{"compound": "Pt4Pd3Si", "space_group": "I4/mmm", "system": "strained +1.12% in shear between [110] and [001]", "method": "rev-vdW-DF2", "electronic density of states near the Fermi level (within about 0.2 eV) [states/eV per atom]": 1.015}
{"compound": "L12 FePt3", "space_group": "Pm-3m", "system": "-1.6% biaxial strain in the (001) plane", "method": "r2SCAN+rVV10", "remark": "not the ground state", "electronic density of states near the Fermi level (within about 0.2 eV) [states/eV per atom]": 0.743, "⟨v_F⟩ [10⁵ m/s]": 4.218, "DOS spin polarization near E_F [%]": -26.86, "maximum site-projected spin moment [μ_B]": 3.496, "measured": "unstrained FePt3 (Pm-3m): ordered moment 3.3 μB (for Fe, neutron diffraction)"}
{"compound": "RuIr4", "space_group": "R-3m", "method": "OFR2", "electronic density of states near the Fermi level (within about 0.2 eV) [states/eV per atom]": 0.908}
{"compound": "Li2Al", "space_group": "Cmcm", "system": "on the lattice of Li2Ga", "method": "r2SCAN", "electronic density of states near the Fermi level (within about 0.2 eV) [states/eV per atom]": 0.235}
{"compound": "Cd3Zn2Sn", "space_group": "P4/mmm", "method": "vdW-DF-cx", "remark": "doubtful", "electronic density of states near the Fermi level (within about 0.2 eV) [states/eV per atom]": 0.373}
{"compound": "Au2CuAl", "space_group": "P4/mmm", "method": "LDA (VWN)", "electronic density of states near the Fermi level (within about 0.2 eV) [states/eV per atom]": 0.269, "⟨v_F⟩ [10⁵ m/s]": 11.00}
{"compound": "PdAg", "space_group": "Fd-3m", "method": "PBEsol+SOC", "remark": "doubtful", "electronic density of states near the Fermi level (within about 0.2 eV) [states/eV per atom]": 0.528}
{"compound": "MoSTe", "space_group": "C2/m", "system": "cell parameters taken from HfSTe", "method": "HSE06", "electronic density of states near the Fermi level (within about 0.2 eV) [states/eV per atom]": 0.416, "DOS spin polarization near E_F [%]": 88.19, "maximum site-projected spin moment [μ_B]": 2.075}